Calculated properties

Calculations on Ca7Mn(O2)8 (space group P1) with r2SCAN0 yield a formation energy of -2.00 eV/atom.

With r2SCAN+rVV10, we obtain for CeRu2CP (1 1 2) (space group Cmcm) a surface energy of 1.72 J/m2.

With r2SCAN meta-GGA, we obtain for Zr3V3C (1 1 0) (space group Fd-3m) a surface energy of 2.00 J/m2.

With r2SCAN meta-GGA, we obtain for Ta4NbRh (space group Cmmm) a volume of 17.1 Å³/atom.

Calculations on the (100) surface of Mg2CdTeSe2 (space group Imm2) (slab: large) with the study of adsorption in HSE06 (starting from r2SCAN+rVV10's structures) yield an adsorption energy of CO by HSE06 of -0.39 eV.

With r2SCAN+rVV10, we obtain for the (100) surface of HgAl2Te4 (space group I-4) (atoms: as cut) a semilocal ionisation energy of 6.12 eV and a semilocal electron affinity of 4.59 eV.

Calculations on wurtz-stannite Cu2HgSiS4 with HSE06 hybrid DFT yield a calculated least direct gap of 1.68 eV and a calculated band gap with spin-orbit coupling of 1.68 eV.

Calculations on the (11-3) surface of YNi3Si2 (space group C2/m) with r2SCAN meta-GGA yield a work function of 4.27 eV.

Calculations on NbTc2Ge (space group Fm-3m) with r2SCAN meta-GGA yield a bulk modulus of 250 GPa.

With r2SCAN meta-GGA, we obtain for CaAg5In (1 1 0) (space group Pnma) a surface energy of 0.83 J/m2.

Calculations on CeCoGe3 (space group I4mm) with r2SCAN meta-GGA yield a volume of 18.1 Å³/atom. Experimentally, it has a volume of 18.34 Å³/atom (diffraction).

With r2SCAN meta-GGA, we obtain for Zr2CuGe2 (space group C2/m) a calculated band gap of 0.00 eV.

With r2SCAN meta-GGA, we obtain for BiTa7O19 (space group P-6c2) a depth of the self-trapped electron's level of 0.56 eV and an electron self-trapping energy of 0.20 eV.

Calculations on Pb15Tm8SnSb8O48 (1 1 0) (space group P1) with r2SCAN meta-GGA yield a surface energy of 1.00 J/m2.

With the study of a defect (r2SCAN+rVV10, against HSE06's band edges), we obtain for N at an interstitial site (N(i)) in Mg3CdTe4 (space group P-43m) a defect's formation energy in mid-gap, under the growth that favours it of 3.77 eV and an interstitial's formation energy in mid-gap, from its element of 2.74 eV.

Calculations on TiW2O8 (space group P-3m1) with G0W0 from r2SCAN (with r2SCAN's spin-orbit coupling added) yield a calculated least direct gap by G0W0 with spin-orbit coupling of 4.35 eV and a calculated excess of the least direct gap over the band gap by G0W0 with spin-orbit coupling of 0.04 eV.

With r2SCAN+U, we obtain for In3VO6 (21-34) (space group R-3) a surface energy of 1.25 J/m2.

With r2SCAN meta-GGA, we obtain for TiGa4C4 (0001) (space group P-3m1) a surface energy of 0.46 J/m2.

Calculations on BiGaO4 (space group Cmmm) with HSE06 with spin-orbit coupling yield a calculated band gap of 0.90 eV.

With HSE06 hybrid DFT, we obtain for Bi4As2Se3 (space group P-3m1) a calculated least direct gap of 0.68 eV.

With r2SCAN+U, we obtain for a neutral vacant W site (Va(W)) in MnWO4 (space group P2/c) (W-rich regime) a formation energy of 11.10 eV.

With r2SCAN meta-GGA, we obtain for BaPtAuSn2 (1 0 0) (space group P4/nmm) a surface energy of 0.76 J/m2.

Calculations on orthorhombic SrSnO3 (space group Pnma) with r2SCAN, without spin-orbit coupling, at 300 K yield a density-of-states mass of the electrons of 0.36 mₑ and a density-of-states mass of the holes of 3.74 mₑ.

Calculations on the (100) surface of cubic PbTiO3 (space group Pm-3m) with r2SCAN meta-GGA yield a surface energy of 0.76 J/m2.

With DFT (PBEsol), we obtain for Ir3Sn4 (2 0 1) (space group Pnma) a surface energy of 1.16 J/m2.

Calculations on NbW4Si10 (space group I4/mmm) with DFT (PBEsol) yield a density of 9.06 g/cm³, an energy above competing phases of 16 meV/atom and a states at Fermi level of 0.16 per eV per atom.

With r2SCAN meta-GGA, we obtain for Zn2Sc2O5 (01-12) (space group R3m) a surface energy of 1.18 J/m2.

With r2SCAN meta-GGA, we obtain for Ho2Ni2Si (space group C2/c) (elements: metals) an energy of the cheapest swap of two unlike atoms of 0.89 eV.

With r2SCAN+rVV10, we obtain for PdAl (space group R-3) a magnetic moment of 0.00 μB/atom.

Calculations on Li2AlBO4 (1 0 0) (space group I-4) with r2SCAN meta-GGA yield an ionization potential of 5.59 eV.

Calculations on MnP-type NiSi (space group Pnma) with DFT (PBEsol) yield a bulk modulus of 184 GPa. In experiments on it, the bulk modulus is 165 GPa (powder, 300 K, synchrotron X-ray diffraction in a diamond anvil cell).

With r2SCAN meta-GGA, we obtain for ThCoSi2 (space group Cmcm) an elongation of the equilibrium shape of 1.06, a flatness of the equilibrium shape of 1.027, a share of the equilibrium shape on its main form of face of 35 %, a mean surface energy of the equilibrium shape of 1.67 J/m², a formation energy of a 5 nm particle of -0.545 eV per atom and a sphericity of the equilibrium shape of 0.96.